formula & symmetry & system & functional & result & experimental value \\
\hline
Zn₂PtAg & P4/mmm, #123 & - & SevenNet-l3i5 (machine-learned potential) & lowest Γ-point phonon frequency excluding acoustic modes (imaginary reported as negative) -27.96 1/cm & - \\
InB₃N₄ & P4̄3m, #215 & - & r²SCAN & lowest Γ-point phonon frequency excluding acoustic modes (imaginary reported as negative) 276.6 1/cm; mean phonon thermal conductivity κ_ph at a temperature of 300 K 9.851 W/(m K); average κ_L at 300 K (isotopically pure) 9.918 W/(m K) & - \\
MoVIr2 & P4/mmm & - & optB86b-vdW & heat of formation -0.4 eV atom⁻¹ & - \\
CsCdAs & C2/m, #12 & - & TASK & CBM effective mass 0.34 m0 & - \\
TaTiGe & I4/mmm, #139 & - & HSE06 & incompressibility 181 GPa & - \\
MgZn & Cmcm, #63 & - & MS0 & mean density of states in a window of roughly ±0.2 eV centred on E_F 0.305 states/eV per atom; mean Fermi speed 10.23 10⁵ m/s & - \\
T′-lanthanum cuprate & I4/mmm, #139 & (001) plane strained biaxially by +2% & PBEsol & atomic volume 14 Å³/atom & unstrained La2CuO4 (Cmce): volume 13.58 Å³/atom (diffraction) \\
AgIrCuAl₃ & P2/m, #10 & constrained to the RuIrCuAl₃ lattice & PBEsol & average distance from each atom to its closest neighbor 2.492 angstrom; average distance from the Ag site to its 10 nearest neighbors 2.647 angstrom & - \\
Hf2In2N & R-3m & on the lattice of Ti2In2N & r²SCAN & ρλ along the c-axis 17.46 10⁻¹⁶ Ω m² & - \\
ThOsH₆ & R3̄m, #166 & (101̄0) plane strained biaxially by +3% & r2SCAN+rVV10 & E(ε) − E(0) 9.886 meV/atom; mean in-plane stress σ_∥ (positive = tensile) 5.855 GPa & - \\
Ba₂LiO₂Br & R3̄m, #166 & - & PBEsol & ε_s 9 & - \\
V₃CN₂ & Ima2, #46 & - & LDA & mean density of states in a window of roughly ±0.4 eV centred on E_F 0.331 states/eV per atom & - \\
SrYAuS₃ & Cmcm, #63 & - & vdW-DF-cx & hole effective mass (harmonic mean over directions) 0.520 m0 & - \\
Rh₅Pb & R32, #155 & - & MACE-MPA-0 (machine-learned potential) & atomic volume 15 Å³/atom & - \\
Zr₃Ti₃SiAs₂ & P6̄2m, #189 & - & r²SCAN & atomic volume 18 Å³/atom & - \\
CoAl3 & P63/mmc & - & MS-B86bl & mean density of states in a window of roughly ±0.2 eV centred on E_F 0.208 states/eV per atom & - \\